| crystal | space group | system | theory | remark | result | measured |
|---|---|---|---|---|---|---|
| ordered Rb0.25K0.75BrF | Amm2 | - | DFT (PBEsol) | - | polycrystalline longitudinal sound velocity 3.101 km/s; polycrystalline shear wave velocity 1.489 km/s; θ_D from elastic constants 172.2 K | - |
| In1 O1 Sr3 | Pm-3m | - | r2SCAN meta-GGA | - | bulk modulus K 42 GPa | - |
| La1 Pt2 Zn2 | P4/mmm | - | DFT (PBEsol) | - | c-axis resistivity–mean free path product 22.37 10⁻¹⁶ Ω m² | - |
| Al1 Rh1 | I41/amd | - | DFT (PBEsol) | - | ΔE_f -0.73 eV atom⁻¹ | Al1 Rh1 (Pm-3m): formation enthalpy -212.7 kJ/mol, or -1.102 eV/atom (powder, direct synthesis calorimetry) |
| Ba3 Se1 Te2 | Immm | - | HSE06 hybrid DFT | without LO-TO splitting | highest optical phonon frequency at Γ 110 cm^-1 | - |
| ZrCuSi2 | P4/nmm | - | BLYP | doubtful: it includes the strain energy of another functional's geometry | ΔE_f -0.33 eV atom⁻¹ | - |
| AlB2-type WB2 | - | - | r2SCAN meta-GGA | - | density of electronic states g(E) within roughly 0.4 eV on either side of the Fermi level 0.417 states/eV per atom | - |
| TiSiO4 | F-43m | - | DFT-LDA | - | electron band mass 3.28 mₑ | - |
| Au4 Ti1 | I4/m | (110) in-plane biaxial strain of +2.4% | EAM (force field) | without LO-TO splitting | highest optical phonon frequency at Γ 192 cm^-1 | - |
| Al2 Mn3 Ti6 Tl1 | Cmmm | - | HISS+SOC | - | calculated E_gap 0.00 eV | - |
| As2 K1 Ta1 | I-42d | +1.6% biaxial strain parallel to (001), zero out-of-plane strain | DFT (PBEsol) | without LO-TO splitting | highest optical phonon frequency at Γ 295 cm^-1 | - |
| Al3 Cu2 Ni1 Ti1 Y2 | Amm2 | - | DFT (PBEsol) | - | density of electronic states g(E) within roughly 0.2 eV on either side of the Fermi level 0.890 states/eV per atom; Hill-averaged shear modulus G_H 29.73 GPa; Hill-averaged Young's modulus 81.30 GPa; Poisson's ratio (Hill) 0.367; polycrystalline longitudinal sound velocity 5.145 km/s; polycrystalline shear wave velocity 2.356 km/s | - |
| Ir1 Ru5 W2 | Amm2 | - | r2SCAN meta-GGA | - | density of electronic states g(E) within roughly 0.2 eV on either side of the Fermi level 0.803 states/eV per atom | - |
| CdSe | Fm-3m | -1.2% biaxial strain in the (110) plane | DFT (PBEsol) | - | lowest q = 0 optical phonon frequency ν_opt (minus sign if imaginary) 96.96 cm^-1 | - |
| C1 Sb1 Zr2 | P63/mmc | - | DFT (PBEsol) | - | lowest q = 0 optical phonon frequency ν_opt (minus sign if imaginary) 79.72 cm^-1 | - |
| Al1 Zn3 | R-3m | (0001) in-plane biaxial strain of -1.5% | r2SCAN-L | doubtful | mean carrier speed at the Fermi energy 13.51 10⁵ m/s | - |
| Al4 As3 Bi1 | Amm2 | - | DFT (PBEsol) | - | ΔE_f -0.25 eV atom⁻¹ | - |
| Fe5 Ge1 | P-3m1 | - | PBEsol+DMFT | - | largest long-lived d-shell local moment in the paramagnetic state 2.353 μ_B; largest instantaneous d-electron local moment 2.628 μ_B | - |
| Ca2ScTaO6 | P4/mmm | - | SevenNet-0 (machine-learned potential) | - | volume per atom 13.2 Å3/atom | - |
| Al3 P2 Sb1 | I-4m2 | (001) in-plane biaxial strain of -2% | PBEsol on HSE06 bands + spin-orbit coupling | - | directionally averaged electron mobility at 300 K 481.4 cm²/(V s); mean mobility of electrons parallel to the strained plane at T = 300 K 432.6 cm²/(V s); out-of-plane electron mobility at 300 K under in-plane strain 578.8 cm²/(V s); 300 K hole mobility μ_p, avg. over crystal directions 108.2 cm²/(V s); average μ_h in the strain plane at 300 K 143.2 cm²/(V s); μ_p normal to the strained plane at 300 K 38.32 cm²/(V s) | - |
| In2 Mg1 S4 | P-42m | in the MgIn2Se4 lattice | HSE06 hybrid DFT | - | calculated direct gap E_g,dir 2.364 eV | - |
| Al2 Ga1 P3 | I-4m2 | (001) in-plane biaxial strain of +2% | GFN1-xTB (tight binding) | - | energy relative to the unstrained structure 5.301 meV per atom; average in-plane normal stress (+ tensile, − compressive) 1.916 GPa | - |
| BaCu2S2 | I41/amd | - | r2SCAN+D3(BJ) | - | volume per atom 24.4 Å3/atom | BaCu2S2 (Pnma): volume 19.67 Å³/atom (diffraction) |
| H3 Na2 Rb1 | Immm | +1.5% uniaxial deformation along [001], cell otherwise fixed | HSE06 hybrid DFT | - | mean nearest-neighbour distance 2.442 Å; minimum distance from Na to its nearest neighbors 2.302 Å; longest Na–neighbour distance in the first coordination sphere 2.388 Å | - |
| Cd1 Mg4 Rh1 | P4/mmm | - | HSE06 hybrid DFT | - | lowest q = 0 optical phonon frequency ν_opt (minus sign if imaginary) 59.00 cm^-1 | - |
| cubic Laves phase HfV2 | - | - | r2SCAN meta-GGA | - | density of electronic states g(E) within roughly 0.2 eV on either side of the Fermi level 2.392 states/eV per atom | - |
| B2 C1 Te1 | I-42d | - | RPA@r2SCAN | - | ΔE_f 0.39 eV atom⁻¹ | - |
| Ga3 Mg2 Ru1 | R-3m | (0001) in-plane biaxial strain of -3% | SevenNet-l3i5 (machine-learned potential) | - | volume per atom 16.3 Å3/atom | - |
| Pd3 Se2 | R32 | - | BLYP | - | calculated E_gap 0.00 eV | - |
| SnGeSi6 | Pmm2 | - | ωB97X | - | calculated direct gap E_g,dir 5.229 eV | - |
| Al6 Y2 Zn1 | C2/m | - | PET-MAD-S 1.6 (machine-learned potential) | - | Hill-averaged shear modulus G_H 48.66 GPa; Hill-averaged Young's modulus 119.9 GPa; Poisson's ratio (Hill) 0.232; polycrystalline longitudinal sound velocity 5.954 km/s; polycrystalline shear wave velocity 3.518 km/s; θ_D from elastic constants 434.8 K | - |
| zinc-blende InSb | F-43m | +2.4% uniaxial strain along [001] | PET-OMat-S (machine-learned potential) | - | volume per atom 36.7 Å3/atom | unstrained InSb (F-43m): volume 33.85 Å³/atom (diffraction) |